Simulation summary

[HSE06] Rh2ScLaTe2 (P-4m2, no. 115) (remark: doubtful: it includes the strain energy of another functional's geometry): energy of formation = -1.36 eV/atom
[PBEsol] Pt4Ni3Ga (I4/mmm) (remark: doubtful): magnetocrystalline anisotropy (positive for an easy axis) = -0.080 meV/atom, magnetocrystalline anisotropy per volume (positive for an easy axis) = -0.977 MJ/m³
[HSE06] InB3N2P2 (Pm, no. 6): density of states within about 0.2 eV of the Fermi level = 0.117 states/eV per atom
[PBEsol] Pb2IrLa (Cmcm, no. 63) (remark: without LO-TO splitting): top optical phonon = 177 cm-1
[HSE06] AlSb (Cmcm) (remark: without LO-TO splitting): top optical phonon = 246 cm-1; vs experiment: AlSb (F-43m): highest zone-centre phonon 319 cm⁻¹ (infrared reststrahlen reflectivity)
[LDA] Sc4NiIn3 (P4/mmm), spins ferromagnetic: density of states within about 0.4 eV of the Fermi level = 0.809 states/eV per atom, largest spin moment on one atom = 0.000 μB
[r2SCAN] Zn2Sn2PbTe5 (I4mm, no. 107): lattice constant a = 4.438 Å, lattice constant c = 30.12 Å, density = 6.792 g/cm³, mean distance to the nearest neighbour = 2.883 Å
[MACE-MPA-0 (machine-learned potential)] NaSO4 (P-1): energy of formation = -1.60 eV/atom
[PBEsol+SOC] Cu2NiRh3 (P4mm, no. 99): density of states within about 0.2 eV of the Fermi level = 1.293 states/eV per atom
[optB86b-vdW+SOC] NbFePb2O6 (Fm-3m, no. 225) (remark: not the ground state): density of states within about 0.2 eV of the Fermi level = 0.187 states/eV per atom, largest spin moment on one atom = 3.919 μB, largest orbital moment on one atom, in size = 0.027 μB; vs experiment: PbFe0.5Nb0.5O3 (alloy, rhombohedral perovskite, R3): ordered moment 2.55 μB (polycrystal, for Fe, 4.2 K, neutron diffraction)
[rSCAN] Ga5RhFe4 (P4/mmm, no. 123): density of states within about 0.2 eV of the Fermi level = 0.809 states/eV per atom, spin polarisation near the Fermi level = -59.64 %, largest spin moment on one atom = 2.174 μB
[rVV10] C10Br8N2 (P21/c, no. 14): volume = 20.2 Å³/atom